Calculated properties

Q: What does PET-OMat-S (machine-learned potential) give for BiIn2O6Sb [Pmn21, no. 31]?
A: The V/N is 14.0 A^3/atom.

Task: estimate the WC result for AsAuBaCa [F-43m, no. 216].
Answer: ΔEf -0.91 eV atom⁻¹

Q: What does DFT-r2SCAN give for Ag2AsCuSe4 [I-4, no. 82]?
A: The ΔEf is -0.14 eV atom⁻¹.

Task: estimate the DFT (LDA) result for CsKS2 [Imm2, no. 44] (remark: doubtful).
Answer: hole effective mass (harmonic mean over directions) 2.385 m_0

Q: What does DFT-r2SCAN give for Cl3HgILi2 [P1, no. 1]?
A: The wavenumber of the lowest-lying optical phonon at the Brillouin zone centre (negative if imaginary) is 31.21 cm^-1, the average ε∞ is 3.133 and the mean long-wavelength refractive index is 1.770.

Q: What does DFT-PBEsol give for AlInN2 [P3m1, no. 156] (+1.6% [1-100] uniaxial strain)?
A: The wavenumber of the lowest-lying optical phonon at the Brillouin zone centre (negative if imaginary) is 142.5 cm^-1, the direction-averaged lattice contribution to the thermal conductivity at room temperature is 82.58 W/mK, the lattice contribution to the thermal conductivity normal to the c axis at room temperature is 90.36 W/mK, the lattice thermal conductivity parallel to c (300 K) is 67.03 W/mK and the average κL at room temperature (isotopically pure) is 83.42 W/mK.

Task: estimate the r2SCAN+D3(BJ) result for CsPS3 [Immm, no. 71] (remark: doubtful: it includes the strain energy of another functional's geometry).
Answer: ΔEf -0.90 eV atom⁻¹

Measurements on unstrained GaLi2 (Cmcm) find a volume of 15.83 Å³/atom (diffraction).
Q: What does DFT (LDA) give for GaLi2 [Cmcm, no. 63] (+1% [010] uniaxial strain)?
A: The V/N is 14.3 A^3/atom.

Task: estimate the DFT-PBEsol result for zinc blende MgSe [F-43m, no. 216].
Answer: static k value 7.2

Task: estimate the DFT-PBEsol result for AuGaPPd4 [P4/mmm, no. 123].
Answer: shear modulus (VRH average) 51.69 GPa, E_VRH 141.7 GPa, elastic modulus C11 240.7 GPa, elastic modulus C12 180.3 GPa, elastic modulus C13 134.2 GPa and elastic modulus C33 266.9 GPa

Q: What does SCAN give for MgLa2GeO6 [R-3]?
A: The calculated minimum direct energy gap is 5.143 eV.

Task: estimate the SevenNet-l3i5 (machine-learned potential) result for Sr2MgCdAl8 [Immm].
Answer: ΔEf -0.14 eV atom⁻¹

Q: What does DFT-HSE06 give for Cs3F4Tl [R3m, no. 160] (+2% biaxial strain parallel to (0001))?
A: The calculated E_gap is 5.20 eV.

Task: estimate the BEEF-vdW result for Ge3La2Ni [Pmm2, no. 25].
Answer: ΔEf -0.76 eV atom⁻¹

Task: estimate the HISS result for CrW5 [P4/mmm, no. 123].
Answer: V/N 15.0 A^3/atom

Task: estimate the DFT-r2SCAN result for Zr6C2B [P-31m].
Answer: V/N 17.9 A^3/atom